DFT results

In experiments on MnTe (P63/mmc), the ordered moment is 4.62 μB (for Mn, at 2 K, by neutron diffraction, on a single crystal). DFT-LDA gives manganese telluride (space group P63/mmc) (-2% uniaxial strain along [11-20]) (remark: not the ground state) a density of states within about 0.2 eV of the Fermi level of 1.271 states/eV per atom, a mean Fermi velocity of 2.676 10⁵ m/s, a spin polarisation near the Fermi level of -48.22 % and a largest spin moment on one atom of 3.126 μB. GGA-PBEsol predicts that Ti2CN (space group Pmmn) (-0.8% uniaxial strain along [010]) has a density of states within about 0.2 eV of the Fermi level of 0.279 states/eV per atom, an energy relative to the unstrained cell of 1.153 meV/atom and a uniaxial stress, positive in tension of -4.654 GPa. r2SCAN meta-GGA gives Li2MgSb (space group P63/mmc) a density of states within about 0.2 eV of the Fermi level of 0.386 states/eV per atom. AM05 gives Pd3Sn2Sb2 (space group Cm) (on the lattice of Ni3Sn2Sb2) a density of states within about 0.2 eV of the Fermi level of 0.307 states/eV per atom. rev-vdW-DF2 gives Ge2Ga2S5 (space group P-3m1) a density of states within about 0.2 eV of the Fermi level of 0.101 states/eV per atom. revPBE predicts that tetragonal yttrium dicarbide (space group I4/mmm) (+3% biaxial strain in the (100) plane) has a density of states within about 0.2 eV of the Fermi level of 0.282 states/eV per atom and a mean Fermi velocity of 8.526 10⁵ m/s. PBE+D3(BJ) predicts that MoReSe4 (space group P-6m2) has a density of states within about 0.2 eV of the Fermi level of 0.564 states/eV per atom. GGA-PBE gives Fe2Co2PdNi3 (space group Pmm2) (+3% biaxial strain in the (001) plane, other dimensions held) a density of states within about 0.2 eV of the Fermi level of 0.761 states/eV per atom, a spin polarisation near the Fermi level of -60.28 % and a largest spin moment on one atom of 3.014 μB. r2SCAN meta-GGA predicts that cubic LaCoO3 (space group Pm-3m) (at 6 GPa) has a density of states within about 0.2 eV of the Fermi level of 0.710 states/eV per atom, a spin polarisation near the Fermi level of -77.06 % and a largest spin moment on one atom of 1.307 μB. GGA-PBE gives Mn2NBr (space group R-3m) (remark: not the ground state) a density of states within about 0.2 eV of the Fermi level of 0.572 states/eV per atom, a mean Fermi velocity of 2.532 10⁵ m/s and a largest spin moment on one atom of 2.713 μB. r2SCAN meta-GGA predicts that B2 CuZr has a density of states within about 0.2 eV of the Fermi level of 0.551 states/eV per atom, a mean Fermi velocity of 4.592 10⁵ m/s, a spin polarisation near the Fermi level of -5.32 % and an energy relative to the Cm structure of 24.31 meV/atom. GGA-PBE predicts that AuCuSn (space group I4/mmm) has a density of states within about 0.2 eV of the Fermi level of 0.310 states/eV per atom. r2SCAN meta-GGA predicts that AuInSn (space group F-43m) (on the lattice of PtInSn) has a density of states within about 0.2 eV of the Fermi level of 0.265 states/eV per atom and a mean Fermi velocity of 12.12 10⁵ m/s. PW91 predicts that Ba2TiNbO6 (space group P4/mmm) (remark: doubtful: the k-mesh, or the interpolation on it, may be too coarse) has a density of states within about 0.2 eV of the Fermi level of 0.202 states/eV per atom. DFT-LDA gives Tl2SbBi (space group P4/mmm) a density of states within about 0.2 eV of the Fermi level of 0.472 states/eV per atom, a shear modulus (Hill average) of 14.17 GPa and a Young's modulus (Hill average) of 38.75 GPa. GGA-PBEsol gives Pd3Ni3GeSi2 (space group P-6) a density of states within about 0.2 eV of the Fermi level of 0.246 states/eV per atom. DFT-LDA gives GeGa2Te4 (space group R-3m) (+2.4% biaxial strain in the (0001) plane, other dimensions held) a density of states within about 0.2 eV of the Fermi level of 0.383 states/eV per atom and a mean in-plane stress, positive in tension of 2.602 GPa. r2SCAN meta-GGA gives AlSn (space group R-3m) a density of states within about 0.2 eV of the Fermi level of 0.465 states/eV per atom and a mean Fermi velocity of 14.57 10⁵ m/s. GGA-PBE gives YAuO3 (space group R32) a density of states within about 0.2 eV of the Fermi level of 0.825 states/eV per atom. WC predicts that a 2D form of palladium(II) bromide has a density of states within about 0.2 eV of the Fermi level of 1.979 states/eV per atom. BLYP predicts that LaPt2Si (space group R-3m) has a density of states within about 0.2 eV of the Fermi level of 0.550 states/eV per atom and a mean Fermi velocity of 5.657 10⁵ m/s. r2SCAN meta-GGA gives rock salt lanthanum monoselenide a density of states within about 0.2 eV of the Fermi level of 0.600 states/eV per atom, a mean Fermi velocity of 6.908 10⁵ m/s, a shear modulus (Hill average) of 34.18 GPa, a Young's modulus (Hill average) of 88.93 GPa, an elastic constant C11 of 179.5 GPa and an elastic constant C12 of 21.99 GPa. r²SCAN+rVV10 predicts that Pb3Si2C3 (space group P3m1) has a density of states within about 0.2 eV of the Fermi level of 0.181 states/eV per atom. GGA-PBEsol predicts that AgIn (space group C2/m) (+3% biaxial strain in the (001) plane) has a density of states within about 0.2 eV of the Fermi level of 0.341 states/eV per atom, a mean Fermi velocity of 11.79 10⁵ m/s and a mean in-plane stress, positive in tension of 2.353 GPa.